## orthorhombic CoIn$_2$ (space group Fddd)
r²SCAN+rVV10 results
volume: 17.8 Å³ per atom
experiment: volume = 18.46 Å³/atom (diffraction)

## Mg2RuH6 (space group Fm-3m)
r²SCAN-L results
remark: doubtful
hole mass (harmonic mean over directions): 7.267 m_e

## cubic Hf$_3$Al (space group Pm$\bar{3}$n)
SG4 results
bulk modulus: 115 GPa

## orthorhombic Sc$_4$GeSe$_3$ (space group Cmmm)
HISS results
calculated band gap: 0.00 eV